Cr₅In₃Ge in No. 165 was studied in PBE, where its largest spin moment on one atom equals 3.050 μB.
K₂PbSnBr₆ in No. 83 (at a pressure of 4 GPa) was studied in PBE+D3, where its volume equals 32.7 Å³ per atom.
AlGa₃O₆ in No. 146 (-1.6% biaxial strain parallel to (10-10)) was studied in PBEsol, where its energy relative to the unstrained cell equals 6.383 meV/atom and its mean in-plane stress, positive in tension equals -6.548 GPa.
Within PET-OMAD-S (machine-learned potential), IrRh in P4/mmm (-1.5% biaxial strain in the (001) plane) is found to have a volume of 13.5 Å³ per atom.
VO₂ in No. 74 (moments aligned ferromagnetically) was studied in r2SCAN (remark: doubtful: it includes the strain energy of another functional's geometry), where its formation energy equals -2.60 eV per atom. Experiment gives VO2 (II) a formation enthalpy of -721 kJ/mol (298 K).
Within PBE+D3(BJ), tetradymite-type Sb₂SeTe₂ in No. 166 (-0.8% biaxial strain parallel to (0001)) is found to have a lattice constant a of 4.158 Å, a lattice constant c of 29.48 Å, a density of 6.519 g/cm³, a mean distance to the nearest neighbour of 2.981 Å, a shortest distance from Te to its first shell of neighbours of 2.978 Å and a longest distance from Te to its first shell of neighbours of 2.978 Å. In experiments on unstrained Sb2SeTe2 (rhombohedral tetradymite, R-3m), a = 4.178, c = 29.896 Å (300 K, hexagonal setting, powder XRD).
Mn2Rh2SbBi3 in Pm was studied in RPBE, where its density of states within about 0.4 eV of the Fermi level equals 0.514 states/eV per atom and its largest spin moment on one atom equals 3.748 μB.
Within SevenNet-0 (machine-learned potential), Pb₂TiSnO₆ in No. 123 (remark: without LO-TO splitting) is found to have a highest zone-center phonon frequency of 738 cm⁻¹.
An isolated sheet of AgBiPCl (biaxial in-plane strain ε = +2%) was studied in r2SCAN, where its lowest optical phonon at the zone centre (negative if imaginary) equals 20.76 cm⁻¹.
Within GLLB-SC, ScInN₂ in No. 12 is found to have a calculated smallest direct gap of 2.987 eV.
Al₂SeS in No. 160 was studied in r2SCAN+D3(BJ), where its calculated band gap equals 1.65 eV.
In₃Al₂P₃As₂ in No. 8 ((001)-plane biaxial strain: +1.5%, cell clamped out of plane) was studied in PBEsol, where its mean distance to the nearest neighbour equals 2.466 Å, its shortest distance from Al to its first shell of neighbours equals 2.390 Å and its longest distance from Al to its first shell of neighbours equals 2.483 Å.
ScPb₂TaO₆ in No. 25 (uniaxial [001] strain of +2%) was studied in HSEsol, where its calculated band gap equals 3.62 eV.
marcasite FeS2 in Pnnm (-2% biaxial strain in the (001) plane) was studied in r2SCAN, where its lowest optical phonon at the zone centre (negative if imaginary) equals 216.8 cm⁻¹.
NbWV₂S₈ in No. 187 (moments aligned ferromagnetically) was studied in PBE+D3(BJ), where its calculated band gap equals 0.00 eV.
Within MACE-MPA-0 (machine-learned potential), LaCo₂GeSi in No. 107 (-1.5% biaxial strain parallel to (110)) is found to have a volume of 16.3 Å³ per atom.